Computed values

V$_3$Nb$_3$Ge$_2$Si (P$\bar{6}$2m), ferromagnetic (0001) planes stacked antiferromagnetically; GGA-PBEsol; volume per atom: 14.8 Å³/atom
BaSc2FeO6 (R-3); r²SCAN; D$_{calc}$: 4.749 g/cm^3; mean nearest-neighbour (NN) spacing: 2.013 angstrom; cell parameter a: 5.742 angstrom; length of lattice vector c: 13.93 angstrom; average Ba-site bond length (6 nearest neighbors): 2.693 angstrom
MgZnPt$_6$ (Fm$\bar{3}$m), -1.6% (111) biaxial strain; HSE; near-Fermi-level density of states (DOS, window half-width ≈ 0.2 eV): 0.698 states/eV per atom; E$_{strain}$: 10.20 meV per atom; mean in-plane normal stress in the tension-positive convention: -7.231 GPa
CoNiGa$_2$ (P4/mmm), 33% unlike-species pairs, P4/mmm ordering; rev-vdW-DF2 (remark: doubtful: it includes the strain energy of another functional's geometry); energy per atom referenced to the P4/mmm-ordered phase with 11% unlike pairs: 5.485 meV per atom
CeAg3Sb2 (P-3m1); PBEsol+SOC; calculated electronic band gap: 0.00 eV
Sc3C2 (R-3m), at 5 GPa; GGA-PBEsol; calculated electronic band gap: 0.00 eV
K2ZnSnSe4 (I-42m); r²SCAN (remark: without LO-TO splitting); highest Γ-point phonon frequency: 252 cm⁻¹
C7H7NO3S (P-1), at 6 GPa; r2SCAN+D3(BJ) (remark: without LO-TO splitting); highest Γ-point phonon frequency: 3293 cm⁻¹
MgHg$_7$O$_8$ (Cm); LAK; effective mass of electrons: 0.42 m_0
Sc$_6$ZnSe$_2$ (P$\bar{6}$2m); PET-OMat-S (machine-learned potential); lowest ω$_{opt}$(Γ) (< 0 if imaginary): 73.39 cm⁻¹
GaCu$_2$Ag (P4/mmm); GGA-PBEsol; Debye temperature (elastic): 242.8 K
Al$_8$P$_5$As$_3$ (Amm2), 38% unlike-species pairs, Amm2 ordering; r²SCAN; ΔH$_f$: -0.70 eV per atom
Cs$_3$H$_2$F (Immm); PET-MAD-S 1.6 (machine-learned potential); lowest ω$_{opt}$(Γ) (< 0 if imaginary): 41.01 cm⁻¹
vacancy-ordered double perovskite Cs$_2$TeBr$_6$; DD-r2SCANH; calculated electronic band gap: 3.68 eV; vs expt.: optical gap = 2.68 eV (powder, UV-visible absorption)
HfRh$_6$Ga (P4/mmm); HSE (remark: doubtful: it includes the strain energy of another functional's geometry); ΔH$_f$: -0.70 eV per atom
LaLuAl$_2$O$_6$ (P$\bar{3}$m1); MS0 (remark: doubtful: it includes the strain energy of another functional's geometry); ΔH$_f$: -3.34 eV per atom
HfRhIn$_5$ (P4/mmm); r2SCAN-L; near-Fermi-level density of states (DOS, window half-width ≈ 0.2 eV): 0.411 states/eV per atom
WVTe$_4$ (Cmm2); r2SCAN+rVV10; ΔH$_f$: -0.18 eV per atom
MnFe$_2$Pd$_2$Ni$_7$ (Pmm2); MACE-MPA-0 (machine-learned potential); volume per atom: 12.1 Å³/atom
Mg$_2$HgCdTe$_4$ (P3m1), lattice fixed to that of Mg$_2$HgZnTe$_4$; HSE06+BSE; median optical transition energy: 4.183 eV
FeCo$_2$Ni$_9$ (P4/mmm), at a pressure of 4 GPa; HSE; calculated electronic band gap: 0.00 eV
FeSi-type PtAl; r2SCAN+SOC; near-Fermi-level density of states (DOS, window half-width ≈ 0.2 eV): 0.191 states/eV per atom
Pt$_2$Pd$_2$GeSi$_3$ (Pm); r²SCAN; average Pd-site bond length (10 nearest neighbors): 2.693 angstrom
half-Heusler YNiBi; GW (G₀W₀@PBE) (remark: doubtful: the step to a band edge, which was taken from another method's bands, may not hold here); calculated electronic band gap: 0.60 eV